Computed values

* orthorhombic CuBiHfS4 (No. 74): HSE theoretical minimum direct band gap 1.414 eV, harmonic average of the effective mass of holes over crystal directions 0.414 m_e
* GaAl2As3 (I-4m2), on the lattice of GaAl2P3: GLLB-SC theoretical minimum direct band gap 2.414 eV
* MgZnO2 (P-6m2): HSE theoretical minimum direct band gap 3.649 eV [measured: MgZnO2 (alloy, P63mc): band gap = 4.5 eV (film)]
* PdPtSn2S8 (P-1): SCAN theoretical minimum direct band gap 1.264 eV
* BN (Fmm2), at 0.5 GPa: PBE0 theoretical minimum direct band gap 6.661 eV [measured: BN (hexagonal (layered), P63/mmc): smallest direct gap = 6.42 eV (film, 300 K, photocurrent excitation spectroscopy)]
* cubic InGa3N4 (No. 215): CAM-B3LYP theoretical minimum direct band gap 5.043 eV [measured: InGa3N4 (alloy, P63mc): band gap = 2.55 eV (film, 105 nm, 295 K, optical transmission)]
* monoclinic POFCl2 (No. 14), external pressure of 4 GPa: HSE06+D3(BJ) theoretical minimum direct band gap 7.322 eV
* SrO2 (Immm), at 7.5 GPa: DD-r²SCANH theoretical minimum direct band gap 6.209 eV
* orthorhombic LaBrI2 (No. 63), (010) in-plane biaxial strain of +3%, no out-of-plane cell relaxation: B3PW91 theoretical minimum direct band gap 4.029 eV
* rhombohedral In6NP4As (No. 146), biaxial ε∥ = +2%, (0001) plane: DFT-LDA (remark: doubtful: the gap is so narrow that the bands may be crossed or inverted) theoretical minimum direct band gap 0.045 eV
* rhombohedral RbLaIn2Cl6 (No. 146), biaxial ε∥ = -0.8%, (10-10) plane: r²SCANh theoretical minimum direct band gap 4.606 eV
* rhombohedral CsSnSb (No. 160), lattice parameters set to RbSnSb values: mBEEF theoretical minimum direct band gap 0.452 eV
* rhombohedral Lu2C3N6 (No. 155), (10-10) in-plane biaxial strain of +2.25%, no out-of-plane cell relaxation: AM05 theoretical minimum direct band gap 3.451 eV
* tetragonal K2AgPO4 (No. 121): HSE theoretical minimum direct band gap 4.221 eV
* monoclinic MgHg2S3 (No. 9), ε = +3.6% along [010], all other strain components zero: r²SCAN theoretical minimum direct band gap 0.916 eV
* monoclinic Ga3Al2N4P (No. 8): HISS theoretical minimum direct band gap 2.098 eV
* rhombohedral Ti2Ge5C7 (No. 160), biaxial ε∥ = +1.2%, (0001) plane: optPBE-vdW theoretical minimum direct band gap 1.567 eV
* tetragonal Ba3In2O6 (No. 139), biaxial ε∥ = +2%, (110) plane: r²SCAN+D3(BJ)-ATM theoretical minimum direct band gap 1.779 eV
* MgZnSe2 (P-4m2): WC theoretical minimum direct band gap 1.693 eV
* tetragonal Pb2HfSe4 (No. 139): revM11 theoretical minimum direct band gap 5.166 eV
* NaTaOCl4 (C2), -2.4% biaxial strain in the (100) plane: DD-RSH-CAM theoretical minimum direct band gap 5.204 eV
* monoclinic Na2YBiTe4 (No. 10), biaxial ε∥ = +2%, (100) plane: DFT-LDA theoretical minimum direct band gap 1.273 eV
* Cd2Hg2ZnS5 (I-4m2): r²SCAN theoretical minimum direct band gap 0.885 eV
* tetragonal YBiO2I2 (No. 99), (001) in-plane biaxial strain of +3%, no out-of-plane cell relaxation: evGW@r²SCAN theoretical minimum direct band gap 3.705 eV
* monoclinic Hf2HgI2Br2 (No. 12), lattice parameters set to Ti2HgI2Br2 values: HSE (remark: doubtful: it relaxed to a cell whose proportions differ from the given one's by over 8%) theoretical minimum direct band gap 1.293 eV
* orthorhombic MgSiSb2 (No. 33): r²SCANh theoretical minimum direct band gap 1.709 eV
* trigonal Hf2N2Se (No. 164): HSE theoretical minimum direct band gap 2.829 eV
* tetragonal LiHg2BSe4 (No. 82), biaxial ε∥ = -3%, (001) plane: PBE0 theoretical minimum direct band gap 2.433 eV, ΔE vs. the undeformed cell 10.42 meV/atom, ⟨σ∥⟩ (tension positive) -2.530 GPa
* AsFCl2 (Cm), at 3 GPa: HSE06+D3(BJ) theoretical minimum direct band gap 4.738 eV
* ZnO, biaxial ε∥ = +1.2%, (10-10) plane: GGA-PBEsol theoretical minimum direct band gap 0.643 eV [measured: unstrained ZnO (P63mc): band gap = 3.2 eV (bulk)]
* CsLiGeF6 (P312): BEEF-vdW theoretical minimum direct band gap 5.799 eV
* InSeS (P21/c): GGA-PBEsol theoretical minimum direct band gap 1.479 eV